DFT-r2SCAN run on Cs3IrO4 (I4/mmm), Cl substituting for O, 1 in 16 finished: lattice constant a = 6.952 Å, lattice constant c = 7.947 Å, mean distance from the doped site to its nearest neighbour = 2.528 Å, change in volume per atom = 4.791 %
DFT-PBEsol run on D019 MoCo3 (P6_3/mmc), Na-on-Co substitution, 1 out of 18 finished: lattice constant a = 5.076 Å, lattice constant c = 4.070 Å, mean distance from the doped site to its 12 nearest neighbours = 2.587 Å, change in volume per atom = 2.280 %
DFT-r2SCAN run on Hg3Zn5S5Se3 (P3m1), I-on-Se substitution (next to 4 Hg), 1 out of 9 finished: lattice constant a = 3.984 Å, lattice constant c = 27.16 Å, mean distance from the doped site to its 4 nearest neighbours = 3.087 Å, change in volume per atom = 1.545 %
DFT-HSE06 run on CsBe2I5 (C2), Br substituting for I (site 1 of 3), 1 in 20 finished: lattice constant a = 12.01 Å, lattice constant b = 6.307 Å, lattice constant c = 8.474 Å, mean distance from the doped site to its 2 nearest neighbours = 2.232 Å, change in volume per atom = -0.813 %
r²SCAN+D3(BJ) run on InGa4Al3Se8 (P3m1), Ge-on-Al substitution (site 1 of 3), 1 out of 12 finished: lattice constant a = 3.789 Å, lattice constant c = 32.62 Å, mean distance from the doped site to its 4 nearest neighbours = 2.550 Å, change in volume per atom = 0.342 %
r²SCAN+D3(BJ) run on NbMoS2Se2 (Pmm2) finished: lattice constant a = 3.321 Å, lattice constant b = 12.51 Å, lattice constant c = 5.748 Å
DFT-r2SCAN run on L12 Pt3Sn (Pm-3m), Ti-on-Sn substitution, 1 out of 8 finished: lattice constant a = 4.013 Å, mean distance from the doped site to its 12 nearest neighbours = 2.775 Å, change in volume per atom = -0.914 %
r²SCAN+D3(BJ) run on Ta4MoS3Se7 (Cm), I-on-S substitution (site 3 of 3), 1 out of 9 finished: lattice constant a = 5.869 Å, lattice constant b = 3.388 Å, lattice constant c = 32.06 Å, mean distance from the doped site to its 3 nearest neighbours = 2.829 Å, change in volume per atom = 1.652 %
DFT-r2SCAN run on CaNbIr2Al (I-4m2) finished: lattice constant a = 4.170 Å, lattice constant c = 11.10 Å, density = 9.371 g/cm³, mean distance to the nearest neighbour = 2.693 Å, shortest distance between two atoms = 2.562 Å
DFT-HSE06 run on Cs4Au2AsBi (Amm2) finished: lattice constant a = 7.201 Å, lattice constant b = 11.56 Å, lattice constant c = 7.982 Å
DFT-r2SCAN run on ZnGeH6 (R-3), Sb substituting for Zn, 1 in 4 finished: lattice constant a = 5.000 Å, lattice constant c = 12.25 Å, mean distance from the doped site to its 6 nearest neighbours = 1.874 Å, change in volume per atom = 9.704 %
DFT-r2SCAN run on Pb6SnS7 (Immm), As-on-S substitution (site 4 of 4), 1 out of 14 finished: lattice constant a = 4.188 Å, lattice constant b = 5.919 Å, lattice constant c = 29.72 Å, mean distance from the doped site to its 6 nearest neighbours = 2.941 Å, change in volume per atom = -0.225 %
DFT-r2SCAN run on PdNiP (P4/nmm) finished: lattice constant a = 3.631 Å, lattice constant c = 5.839 Å, density = 8.459 g/cm³, mean distance to the nearest neighbour = 2.275 Å, shortest distance between two atoms = 2.258 Å
DFT-r2SCAN run on Sc8C3O (R-3m), Mo-on-Sc substitution (next to 3 C), 1 out of 16 finished: lattice constant a = 6.540 Å, lattice constant c = 16.03 Å, mean distance from the doped site to its 3 nearest neighbours = 2.072 Å, change in volume per atom = -2.869 %
DFT-HSE06 run on P4N3Cl11 (R3) finished: lattice constant a = 10.94 Å
DFT-r2SCAN run on NiAs-type ScTe (P6_3/mmc), W-on-Sc substitution, 5.56% W-doped finished: lattice constant a = 4.101 Å, lattice constant c = 6.934 Å, mean distance from the doped site to its 6 nearest neighbours = 2.848 Å, change in volume per atom = -1.802 %
r²SCAN+D3(BJ) run on Bi3Se4 (R-3m), Zr-on-Bi substitution (site 2 of 2), 1 out of 12 finished: lattice constant a = 4.327 Å, lattice constant c = 37.36 Å, mean distance from the doped site to its 6 nearest neighbours = 2.759 Å, change in volume per atom = -1.015 %
DFT-r2SCAN run on MoCr2 (P6_3/mmc) finished: lattice constant a = 4.782 Å, lattice constant c = 7.845 Å, density = 8.549 g/cm³, mean distance to the nearest neighbour = 2.485 Å, shortest distance between two atoms = 2.347 Å
DFT-r2SCAN run on Sr2RuGa (R3m) finished: lattice constant a = 4.276 Å, lattice constant c = 25.02 Å
DFT-r2SCAN run on L12 Ni3Ge (Pm-3m), Mn substituting for Ge, 1 in 8 finished: lattice constant a = 3.537 Å, mean distance from the doped site to its 12 nearest neighbours = 2.514 Å, change in volume per atom = 0.333 %
DFT-r2SCAN run on layered LiNbO2, Fe-on-Nb substitution, 1 out of 8 finished: lattice constant a = 2.896 Å, lattice constant c = 10.38 Å, mean distance from the doped site to its 6 nearest neighbours = 2.144 Å, change in volume per atom = -0.812 %
DFT-PBEsol run on Mn2CoSn (F-43m) (remark: doubtful) finished: lattice constant a = 5.918 Å; vs experiment: a = 6.059 Å (polycrystal, powder XRD)
DFT-r2SCAN run on HfMoPt4Si6 (Pm), Al-on-Si substitution (next to 2 Hf, 2 Mo and 2 Pt), 1 out of 12 finished: lattice constant a = 5.534 Å, lattice constant b = 3.564 Å, lattice constant c = 9.408 Å, mean distance from the doped site to its 6 nearest neighbours = 2.615 Å, change in volume per atom = 0.730 %
DFT-r2SCAN run on RuRhCoAl3 (P4mm), Ge-on-Al substitution (next to 4 Rh and 4 Ru), 1 out of 12 finished: lattice constant a = 2.945 Å, lattice constant c = 8.747 Å, mean distance from the doped site to its 8 nearest neighbours = 2.559 Å, change in volume per atom = 0.160 %
DFT-HSE06 run on LiTlSe2 (I-42d) finished: lattice constant a = 6.018 Å, lattice constant c = 12.02 Å, density = 5.634 g/cm³, mean distance to the nearest neighbour = 2.580 Å, shortest distance between two atoms = 2.554 Å
DFT-PBEsol run on Mn3Co (I4/mmm) (remark: doubtful) finished: lattice constant a = 3.471 Å, lattice constant c = 13.87 Å
DFT-HSE06 run on BiTaO4 (Pnc2), Sb-on-Bi substitution, 1 out of 4 finished: lattice constant a = 5.438 Å, lattice constant b = 5.280 Å, lattice constant c = 5.723 Å, mean distance from the doped site to its 6 nearest neighbours = 2.297 Å, change in volume per atom = -0.389 %
DFT-r2SCAN run on La2PbTiO6 (R3) finished: lattice constant a = 5.920 Å, lattice constant c = 15.33 Å
DFT-HSE06 run on Ni3Sb4O6F6 (I-43m), N substituting for O, 1 in 12 (remark: not the ground state) finished: lattice constant a = 8.101 Å, mean distance from the doped site to its 3 nearest neighbours = 1.961 Å, change in volume per atom = -1.027 %
DFT-r2SCAN run on CaPd2GaGe (P4/nmm) finished: lattice constant a = 4.177 Å, lattice constant c = 10.69 Å, density = 7.036 g/cm³, mean distance to the nearest neighbour = 2.643 Å, shortest distance between two atoms = 2.476 Å
DFT-r2SCAN run on RbLiCrO4 (P31c) finished: lattice constant a = 5.362 Å, lattice constant c = 9.182 Å; vs experiment: a = 5.402, c = 9.175 Å (single crystal, 293 K, single-crystal X-ray diffraction)
DFT-r2SCAN run on Zr5Sn3P (P6_3/mcm), Cd-on-Sn substitution, 1 out of 12 finished: lattice constant a = 8.597 Å, lattice constant c = 5.963 Å, mean distance from the doped site to its 13 nearest neighbours = 3.226 Å, change in volume per atom = 0.119 %